First-principles data

| formula | symmetry | system | functional | remark | net spin moment [μB per atom] | experimental value |
|---|---|---|---|---|---|---|
| Al2 C2 Mn1 V3 | P3m1 | - | DFT (r2SCAN) | - | 0.35 | - |
| Co1 Cu1 Pt4 Ru2 | P4/mmm | -1.5% biaxial strain in the (001) plane, other dimensions held | DFT (r2SCAN) | - | 0.71 | - |
| Cr1 Li1 Te2 | P-3m1 | - | DFT-PBEsol | - | 0.75 | - |
| Al1 Fe2 Hf1 | Fm-3m | +2% uniaxial strain along [110], other dimensions held | hybrid DFT (HSE06) | - | 0.25 | - |
| Ag1 Mn1 O2 | P-1 | - | hybrid DFT (HSE06) | - | 0.00 | - |
| NpAsTe | P4/nmm | +2% uniaxial strain along [001] | r2SCAN+SOC | - | 1.15 | - |
| Ca1 Co1 O8 S2 | C2/m | -0.5% uniaxial strain along [100] | BEEF-vdW | - | 0.25 | - |
| Cu2 Fe1 Pd1 | I-4m2 | spins up-up-down | DFT (r2SCAN) | - | 0.31 | - |
| Fe2 Nb3 W1 | P4/mmm | spins ferromagnetic | vdW-DF-cx | - | 0.32 | - |
| Fe3Ni | Cmmm | - | DFT (r2SCAN) | - | 2.21 | - |
| Ba1 Ce1 Fe2 O6 | P4/mmm | - | optB86b-vdW+SOC | doubtful | 0.52 | - |
| Cu1 Ni1 | P3m1 | - | rSCAN | - | 0.29 | - |
| Al4 Cr3 Fe1 | P4/mmm | - | DFT-PBEsol | not the ground state | 1.06 | - |
| Co1 Cu3 | Pm-3m | spins parallel | AM05 | - | 0.28 | - |
| Cs1 Fe2 Sb2 | I4/mmm | - | DFT-PBEsol | - | 0.76 | - |
| C4H12CuN2O4 | P21/c | - | DFT (r2SCAN) | - | 0.04 | - |
| Co1 Ni1 Pt1 | P3m1 | - | DFT-PBEsol | - | 0.95 | - |
| B2 C1 Pu1 | R-3m | - | hybrid DFT (HSE06) | - | 1.18 | - |
| CsRbMgCrH6 | P3m1 | spins alternating (10-10) planes | HSEsol | - | 0.00 | - |
| Al4 Co5 Ge1 | P4/mmm | - | WC | - | 0.13 | - |
| Fe4 Ga3 Ge1 | R3 | - | WC | - | 0.90 | - |
| half-Heusler MnPtSn | F-43m | - | DFT-PBEsol | - | 1.18 | saturation moment per atom = 1.17 μB (C1b) |
| Co4 Mo5 Nb1 | P4/mmm | on the lattice of NbW4Mo5 | GAM | - | 1.02 | - |
| MnCl2 | P21 | on the lattice of CrCl2 | rVV10 | - | 0.00 | - |
| L10 iron platinum | - | - | hybrid DFT (HSE06) | - | 1.81 | net moment = 1.7 μB/atom |
| S2 Te4 V3 | P3m1 | - | r2SCAN+SOC | - | 0.36 | - |
| Gd1 Ni2 P2 | I4/mmm | - | hybrid DFT (HSE06) | doubtful: the run may have ended in a false, metastable or unconverged electronic or spin state | 1.39 | - |
| Cu4 Mg1 Mn1 Zn2 | P4/mmm | +3% biaxial strain in the (100) plane | optPBE-vdW | - | 0.00 | - |
| Ca2 Co1 O6 P1 | Fm-3m | - | DFT-PBEsol | - | 0.40 | - |
| Heusler MnCo2Si | Fm-3m | -2.4% biaxial strain in the (001) plane | TM | - | 1.25 | unstrained MnCo2Si (Fm-3m): saturation moment per atom = 1.27 μB |
| LiCrS2 | C2/m | - | hybrid DFT (HSE06) | - | 0.00 | - |
| Al8 Fe9 In4 | P1 | - | DFT-PBEsol | - | 0.75 | - |